Calculated properties

compound & symmetry & system & functional & remark & result & lab value \\
\hline
2H-SiC & P63mc & started as wurtzite & r2SCAN & - & V/N 10.3 Å³/atom & volume 10.34 Å³/atom (diffraction) \\
As$_2$STe$_2$ & R3m, no. 160 & - & PBE+D3(BJ) & - & V/N 24.0 Å³/atom & - \\
Nb$_2$Ge & P$\bar{3}$m1, no. 164 & - & PBEsol & - & elastic stiffness constant C$_{13}$ 140.3 GPa; elastic stiffness constant C$_{33}$ 255.9 GPa; elastic stiffness constant C$_{44}$ 72.86 GPa; Drude plasma energy ħω_p averaged over directions 5.402 eV; basal-plane Drude plasma energy ħω_p 5.369 eV; intraband plasma energy for polarisation parallel to the c axis 5.467 eV & - \\
ordered CuCl$_{0.8}$Br$_{0.2}$ & I4/mmm, no. 139 & - & GFN1-xTB (tight binding) & - & hole conductivity effective mass (directional harmonic mean) 1.394 m_0; G$_{VRH}$ 24.54 GPa; VRH Young's modulus 66.80 GPa; elastic stiffness constant C$_{11}$ 112.1 GPa; elastic stiffness constant C$_{12}$ 73.76 GPa & - \\
trirutile Ta$_2$NiO$_6$ & - & no spin & LDA (VWN) & doubtful: it includes the strain energy of another functional's geometry & energy with respect to the ferromagnetically initialized state 512.6 meV per Ni atom & - \\
NiAs-type BaO & P63/mmc & -1% biaxial strain in the (0001) plane & PBE & without LO-TO splitting & highest optical phonon frequency at Γ 419 cm-1 & unstrained BaO (Fm-3m): highest zone-centre phonon 146 cm⁻¹ (infrared TO mode) \\
InSbSeTe$_2$ & - & 2D form & PET-OMat-S (machine-learned potential) & without LO-TO splitting & highest optical phonon frequency at Γ 178 cm-1 & - \\
ordered Mg$_{0.5}$Zn$_{0.5}$O & R$\bar{3}$m, no. 166 & - & PBEsol & without LO-TO splitting & highest optical phonon frequency at Γ 535 cm-1 & - \\